SnGeSSe₃ (P3m1), -2.4% biaxial strain in the (0001) plane, other dimensions held by r²SCAN+D3(BJ) -> strain energy 15.30 meV atom⁻¹, average of the two in-plane principal stresses (tension taken as positive) -4.447 GPa
GeSi7C8 (Cm) by TPSS (remark: doubtful: it includes the strain energy of another functional's geometry) -> formation energy from the elements -0.27 eV/atom
In2GaAlO6 (P-6m2), +1% biaxial strain in the (0001) plane by PBE -> atomic volume 11.7 A^3/atom
LiSbS₂ (R3̄m), +2% uniaxial strain along [11-20] by PBEsol -> cell parameter along the c axis 18.42 angstrom, volumetric mass density 4.010 g cm⁻³, average nearest-neighbor distance 2.674 angstrom, shortest Sb–X distance (X in the first shell) 2.734 angstrom, distance from Sb to its farthest first-shell neighbor 2.747 angstrom, ⟨ε⊥⟩ -0.520 %
Na₂PdC₂ (P3̄m1), at 2.5 GPa by BLYP -> effective mass of electrons 0.24 m₀
CdPbSSe (R3m), +1% biaxial strain in the (11-20) plane by PET-OMAD-S (machine-learned potential) -> strain energy 1.310 meV atom⁻¹, average of the two in-plane principal stresses (tension taken as positive) 0.854 GPa
NbWTe4, sheet, +1.5% uniaxial strain in its plane, at right angles to a shortest lattice vector by PBEsol -> electron work function 5.00 eV
ScYO₃ (Cm) by HSE03 -> theoretical Eg 5.25 eV [experiment: ScYO3 (amorphous): band gap 6.0 eV (film)]
SnSi₄CGe₄ (R3m) by GFN1-xTB (tight binding) (remark: without LO-TO splitting) -> highest-frequency Γ mode without LO–TO splitting 677 cm-1
rock-salt NaF (Fm-3m) by PBE+D3(BJ) -> atomic volume 12.4 A^3/atom [experiment: volume 12.49 Å³/atom (341 K, diffraction)]
La2NiZnSb4 (P-4m2), at 8 GPa by PBEsol -> atomic volume 22.0 A^3/atom
LuBiTi₂O₆ (P4/mmm) by MACE-MPA-0 (machine-learned potential) -> lowest q = 0 optical phonon frequency ν_opt (minus sign if imaginary) -171.3 cm-1
CdMnCl₄, 2D slab by PBEsol -> conduction band minimum below the vacuum level 4.36 eV
PtPdNi2Si4 (Pm), +1.6% biaxial strain in the (001) plane by LDA -> theoretical Eg 0.00 eV
SrFe₂P₄O₁₄ (P1̄), spins ferromagnetic by r²SCAN (remark: doubtful: it includes the strain energy of another functional's geometry) -> formation energy from the elements -2.39 eV/atom
HfWO₅ (Pmn2₁), at 4 GPa by r²SCAN -> distance from W to its farthest first-shell neighbor 2.127 angstrom, volume strain εV -2.145 %